Computed values

DFT (LDA) predicts that the (10-10) surface of YGa3Al2 (P-3m1) (3.9 Å film) has a workfunction of 4.5 eV.

HISS gives Cd substituting for Cu in CoAu2CuSn4 (P2/m) (1 in 4) an average DOS within approximately ±0.4 eV of the Fermi level of 0.324 states/eV per atom.

DFT-PBEsol predicts that Ti$_2$Ni (I4/mcm, No. 140) has an average DOS within approximately ±0.2 eV of the Fermi level of 1.513 states/eV per atom.

When CdSiP2 (I-42d) is measured, the formation enthalpy is -108.8 kJ/mol. PET-OMAD-S (machine-learned potential) gives chalcopyrite cadmium silicon phosphide an E$_{form}$ of -0.2 eV per atom.

rMS-RPBEl predicts that Pt$_2$AuAg$_8$ (C2/m, No. 12) has an average DOS within approximately ±0.4 eV of the Fermi level of 0.337 states/eV per atom.

vdW-DF3-opt1 gives a sheet of Sn4GeS5Se5 (Cm) (2 layers) (remark: doubtful) an ionization energy of 6.4 eV.

r2SCAN+D3(BJ)-ATM predicts that Mg$_3$RhAg$_2$ (P$\bar{3}$m1, No. 164) has an average DOS within approximately ±0.4 eV of the Fermi level of 0.307 states/eV per atom.

MS0 gives Sc$_6$GeS$_5$ (C2/m, No. 12) an average DOS within approximately ±0.4 eV of the Fermi level of 0.420 states/eV per atom.

hybrid DFT (HSE06) predicts that a neutral Y vacancy in YRu2GeP (I4mm) (25-atom cell) has an average DOS within approximately ±0.4 eV of the Fermi level of 0.320 states/eV per atom.

r2SCAN+rVV10 gives a neutral Si vacancy defect in YNiCuSi$_2$ (I$\bar{4}$m2, No. 119) (25-atom supercell, referenced to the pure elements) a defect formation energy of 3.0 eV.

DFT-PBEsol predicts that Si-site Ga (site 8 of 8) in Hf$_3$W$_2$Ti$_3$Si$_8$ (Pm, No. 6) (site fraction 1/16) (remark: doubtful: the cells may differ in a second way, such as a distortion that only some of them made, so their differences needn't come from the stated change) has an average DOS within approximately ±0.4 eV of the Fermi level of 0.467 states/eV per atom.

DFT-PBEsol gives RbNaSe (P4/nmm, No. 129) a calculated smallest valence-to-conduction band gap at the same k-point of 2.003 eV.

As measured, SnO2 (rutile, P42/mnm) has an electron affinity of 4.5 eV (approximate, from conduction band minimum versus vacuum). PBEsol+D3(BJ) predicts that a tetragonal rutile tin dioxide(101) slab (10.7 Å slab) has an electron affinity of 6.4 eV.

hybrid DFT (HSE06) predicts that a nickel tungstate(010) slab (P2$_1$/c, No. 14) (7.0 Å slab) has a total magnetic moment per atom of 0.3 μB/atom.

r2SCAN+SOC predicts that the (100) surface of PtPb2 (I4/mcm) (13.9 Å film) has a workfunction of 3.7 eV.

DFT-PBEsol gives TiCo$_4$Ni (F$\bar{4}$3m, No. 216) a mean atomic volume of 11 A^3/atom.

rVV10 predicts that a neutral Hf interstitial in Hf5S6Se2Te2 (Cm) (30-atom cell, from the pure elements) (remark: doubtful: it relaxed to a cell whose proportions differ from the given one's by over 8%) has a defect formation energy of -0.5 eV.

hybrid DFT (HSE06) predicts that Y-site Bi in CaY$_2$O$_4$ (Cmcm, No. 63) (site fraction 1/8) has a lattice parameter a of 3.311 Å, a lattice parameter b of 11.02 Å, a length of lattice vector c of 10.94 Å, an avg. dopant–NN distance (6 neighbors) of 2.382 Å and a relative change in mean atomic volume of 1.403 %.

As measured, GdScSi (I4/mmm) has a = 4.234, c = 15.443 Å (powder X-ray diffraction). DFT-PBEsol predicts that GdScSi (I4/mmm, No. 139) has a lattice parameter a of 4.166 Å, a length of lattice vector c of 15.45 Å, a density of 5.704 g cm⁻³, an average nearest-neighbor distance of 2.909 Å and a shortest interatomic contact of 2.845 Å.

rVV10 predicts that silicon monotelluride (R$\bar{3}$m, No. 166) has a mean atomic volume of 27 A^3/atom.

PET-OMat-S (machine-learned potential) predicts that Ba$_4$Cu$_2$Au (C2/m, No. 12) has a Voigt–Reuss–Hill shear modulus of 7.53 GPa, an E$_{VRH}$ of 19.67 GPa, a highest Γ-point phonon frequency of the simulation cell of 115.7 cm-1, a Poisson's ratio (Voigt–Reuss–Hill average) of 0.306, a polycrystalline longitudinal elastic wave velocity v$_l$ of 2.273 km/s and a transverse wave speed c$_T$ in a polycrystalline solid of 1.200 km/s.

r2SCAN+D3(BJ) predicts that a Ti$_2$AlO$_5$(001) slab (Cmcm, No. 63) (14.5 Å slab) has a calculated bandgap of 0.0 eV.

optPBE-vdW predicts that a neutral Al vacancy (site 2 of 3) in Rh4PtAl5 (P4/mmm) (40-atom cell, from the pure elements) (remark: doubtful: it includes the strain energy of another functional's geometry) has a defect formation energy of 1.4 eV.

DD-RSH-CAM gives RbKMn$_2$F$_6$ (I$\bar{4}$2m, No. 121) (remark: not the ground state) a total magnetic moment per atom of 1.0 μB/atom.